Task: estimate the EV93 result for intermetallic RaCr2Bi2 [No. 139] (+2% (110) biaxial strain, out-of-plane dimension fixed).
Answer: net magnetic moment 0.00 μB per atom

Task: estimate the PBEsol result for the uranium manganese germanide UMn2Ge2 [No. 139] (under biaxial strain of +3.6% in the (001) plane) (remark: doubtful).
Answer: net magnetic moment 1.07 μB per atom
Experiment gives UMn2Ge2 (I4/mmm) a net moment of 1.2 μB/atom (roughly, at a low temperature, by pulsed-field magnetisation, on a single crystal).